DFT results

With a learned potential, on a structure that the potential relaxed and DFT didn't, we obtain for VNaTeO6 [Ima2] a volume by a learned potential, on a structure that it relaxed and DFT didn't of 14.45 Å³ per atom, a formation energy by a learned potential, on a structure that it relaxed and DFT didn't of -1.773 eV per atom and an energy above rivals by a learned potential, on a structure that it relaxed and DFT didn't of 19 meV per atom.
With a learned potential, on a structure that the potential relaxed and DFT didn't, we obtain for CdB2O4 [P63] a volume by a learned potential, on a structure that it relaxed and DFT didn't of 8.59 Å³ per atom, a formation energy by a learned potential, on a structure that it relaxed and DFT didn't of -2.376 eV per atom and an energy above rivals by a learned potential, on a structure that it relaxed and DFT didn't of -7 meV per atom.
Calculations on Rb3Sc2V3O12 [Ia-3d] with a learned potential, on a structure that the potential relaxed and DFT didn't yield a volume by a learned potential, on a structure that it relaxed and DFT didn't of 14.39 Å³ per atom, a formation energy by a learned potential, on a structure that it relaxed and DFT didn't of -2.780 eV per atom and an energy above rivals by a learned potential, on a structure that it relaxed and DFT didn't of 52 meV per atom.
Calculations on RuGaCl5 [C2/c] with a learned potential, on a structure that the potential relaxed and DFT didn't yield a volume by a learned potential, on a structure that it relaxed and DFT didn't of 21.32 Å³ per atom, a formation energy by a learned potential, on a structure that it relaxed and DFT didn't of -0.959 eV per atom and an energy above rivals by a learned potential, on a structure that it relaxed and DFT didn't of 76 meV per atom.
Calculations on GaFe2ZrSi [I4mm] with a learned potential, on a structure that the potential relaxed and DFT didn't yield a volume by a learned potential, on a structure that it relaxed and DFT didn't of 14.69 Å³ per atom, a formation energy by a learned potential, on a structure that it relaxed and DFT didn't of -0.406 eV per atom and an energy above rivals by a learned potential, on a structure that it relaxed and DFT didn't of 111 meV per atom.
With a learned potential, on a structure that the potential relaxed and DFT didn't, we obtain for YCaSi2 [Pmmn] a volume by a learned potential, on a structure that it relaxed and DFT didn't of 22.22 Å³ per atom, a formation energy by a learned potential, on a structure that it relaxed and DFT didn't of -0.705 eV per atom and an energy above rivals by a learned potential, on a structure that it relaxed and DFT didn't of 13 meV per atom.
Calculations on ScBa2BO5 [Ima2] with a learned potential, on a structure that the potential relaxed and DFT didn't yield a volume by a learned potential, on a structure that it relaxed and DFT didn't of 13.76 Å³ per atom, a formation energy by a learned potential, on a structure that it relaxed and DFT didn't of -3.333 eV per atom and an energy above rivals by a learned potential, on a structure that it relaxed and DFT didn't of 34 meV per atom.
With a learned potential, on a structure that the potential relaxed and DFT didn't, we obtain for Pt3LaSe4 [Pm-3n] a volume by a learned potential, on a structure that it relaxed and DFT didn't of 21.26 Å³ per atom, a formation energy by a learned potential, on a structure that it relaxed and DFT didn't of -0.844 eV per atom and an energy above rivals by a learned potential, on a structure that it relaxed and DFT didn't of 96 meV per atom.
With a learned potential, on a structure that the potential relaxed and DFT didn't, we obtain for La4AsO4I [C2/m] a volume by a learned potential, on a structure that it relaxed and DFT didn't of 21.30 Å³ per atom, a formation energy by a learned potential, on a structure that it relaxed and DFT didn't of -3.147 eV per atom and an energy above rivals by a learned potential, on a structure that it relaxed and DFT didn't of 12 meV per atom.
With a learned potential, on a structure that the potential relaxed and DFT didn't, we obtain for Sc3As2Se2 [R-3m] a volume by a learned potential, on a structure that it relaxed and DFT didn't of 22.35 Å³ per atom, a formation energy by a learned potential, on a structure that it relaxed and DFT didn't of -1.488 eV per atom and an energy above rivals by a learned potential, on a structure that it relaxed and DFT didn't of 168 meV per atom.
Calculations on AlLi5O4 [Ccc2] with a learned potential, on a structure that the potential relaxed and DFT didn't yield a volume by a learned potential, on a structure that it relaxed and DFT didn't of 9.07 Å³ per atom, a formation energy by a learned potential, on a structure that it relaxed and DFT didn't of -2.480 eV per atom and an energy above rivals by a learned potential, on a structure that it relaxed and DFT didn't of 38 meV per atom. Measurements on AlLi5O4 (Pmmn) find a volume of 9.35 Å³/atom (diffraction).
Calculations on BaMgPd [P63/mmc] with a learned potential, on a structure that the potential relaxed and DFT didn't yield a volume by a learned potential, on a structure that it relaxed and DFT didn't of 28.74 Å³ per atom, a formation energy by a learned potential, on a structure that it relaxed and DFT didn't of -0.436 eV per atom and an energy above rivals by a learned potential, on a structure that it relaxed and DFT didn't of 75 meV per atom.